trilithium vanadate [No. 13], -3% axial strain along [010] at fixed cross-section by hybrid DFT (HSE06) → theoretical band gap 3.78 eV [observed: unstrained Li3VO4 (Pmn21): optical gap 3.87 eV (single crystal, UV-visible transmission edge)]
Ti$_{6}$Ga$_{2}$O [No. 225] by DFT (PBEsol) → theoretical band gap 0.00 eV
Sc2HfZr3Zn6 [I4mm] by r²SCAN+SOC → theoretical band gap 0.00 eV
antiperovskite Sc$_{3}$InN by hybrid DFT (HSE06) → theoretical band gap 0.00 eV
Pd5AuP [P4/mmm] by MS-PBEl → theoretical band gap 0.00 eV
Nb$_{2}$IrGe$_{2}$ [No. 127] by vdW-DF-cx → theoretical band gap 0.00 eV
ZrTi$_{3}$Pt$_{4}$In$_{2}$Sb$_{2}$ [No. 5], cell parameters taken from ZrTi$_{3}$Ni$_{4}$In$_{2}$Sb$_{2}$ by r²SCAN0 → theoretical band gap 2.27 eV
Sc$_{2}$SbPO$_{6}$ [No. 160] by B3LYP → theoretical band gap 4.90 eV
D03 triiron aluminide, ε_[111] = -1.2%, uniaxial by DFT-LDA → theoretical band gap 0.00 eV [observed: unstrained Fe3Al (Fm-3m): band gap 0 eV (metallic, no gap)]
MgCdHg2S4 [R3m] by DFT (PBEsol) → theoretical band gap 0.28 eV
strontium zirconium oxide [No. 63], at p = 7.5 GPa by revM11 → theoretical band gap 11.00 eV
CuHg$_{2}$GaSe$_{3}$S [No. 8], Cm configuration, 67% heteroatomic pairs by hybrid DFT (HSE06) → theoretical band gap 0.60 eV
wurtzite cadmium(II) selenide [No. 186], under +4.5% shear between [11$\bar{2}$0] and [0001] by DFT (r2SCAN) → theoretical band gap 1.04 eV [observed: unstrained CdSe (hexagonal, P63mc): band gap 1.74 eV]
wurtzite gallium(III) arsenide [No. 186], ε$_{biax}$ = +3% in the (11$\bar{2}$0) plane, all other strains zero by MN15 → theoretical band gap 1.98 eV [observed: unstrained GaAs (F-43m): band gap 1.42 eV (300 K)]
magnesium pyrovanadate [No. 2], under biaxial strain of +3% in the (001) plane by TASK → theoretical band gap 3.55 eV
CCl$_{2}$F$_{3}$I [No. 64], ε_[001] = +1.2%, uniaxial by SOGGA11-X → theoretical band gap 5.29 eV
Hf$_{3}$TaSiGe [No. 40] by DFT (r2SCAN) → theoretical band gap 0.00 eV
BaNb2O6 [Pmma], +1.6% biaxial strain in the (010) plane by TPSSh → theoretical band gap 2.72 eV [observed: unstrained BaNb2O6 (C2221): band gap 3.77 eV (powder, diffuse reflectance)]
C$_{6}$H$_{8}$N$_{10}$O$_{10}$ [No. 2], at p = 1.5 GPa by HISS → theoretical band gap 3.80 eV
ReTe$_{2}$Cl$_{12}$ [No. 2], ε_[001] = -2.4%, uniaxial by DFT-LDA → theoretical band gap 0.36 eV
In6TeSe2S3 [P3m1] by revPBE0 → theoretical band gap 1.39 eV
ordered Hf$_{0.75}$Zr$_{0.25}$S$_{2}$ [No. 166] by rev-vdW-DF2 → theoretical band gap 0.84 eV
pentatungsten trisilicide [No. 140], under biaxial strain of -0.8% in the (110) plane by hybrid DFT (HSE06) → theoretical band gap 0.00 eV [observed: unstrained W5Si3 (I4/mcm): band gap 0 eV (a metal, no gap)]
BiAs$_{5}$Se$_{6}$Te$_{3}$ [No. 156] by HSE06+D3 → theoretical band gap 0.65 eV
RbAlSe$_{2}$O$_{8}$ [No. 164], at p = 4 GPa by hybrid DFT (HSE06) → theoretical band gap 5.24 eV
SnAl$_{2}$O$_{4}$ [No. 63] by DFT-LDA → theoretical band gap 1.81 eV
Nb2CrMn3Ru6 [C2/m] by DFT (PBEsol) → theoretical band gap 0.00 eV
Na$_{2}$PbI$_{4}$ [No. 10] by hybrid DFT (HSE06) → theoretical band gap 3.22 eV
Ba$_{3}$IrO$_{6}$ [No. 12], under biaxial strain of -2.4% in the (010) plane by vdW-DF-cx → theoretical band gap 0.00 eV
TiNiCu4Al2 [Pmmm], +1% biaxial strain in the (010) plane by hybrid DFT (HSE06) → theoretical band gap 0.00 eV
W$_{5}$Mo [No. 12], under biaxial strain of +3.6% in the (100) plane by optB88-vdW → theoretical band gap 0.00 eV
MgSn$_{3}$O$_{4}$ [No. 99], at p = 0.5 GPa by hybrid DFT (HSE06) → theoretical band gap 1.41 eV